Cu2GeSe3 (Cc), (010) surface, 5.9 Å film
functional: DFT-LDA
WF: 5.36 eV

ScN, film, in (001) orientation,, thickness of about 11 Å, with substitution of the outermost Sc by Y
functional: GGA-PBEsol
WF: 2.41 eV

hexagonal TiNbAlC(11-20) (P-6m2), film thickness 7.7 Å
functional: GGA-PBE
WF: 3.44 eV

ferrite (Fe), (001)-oriented surface, film thickness 9.9 Å
functional: GGA-PBEsol
WF: 3.98 eV
experiment: work function 4.67 eV ((001) face)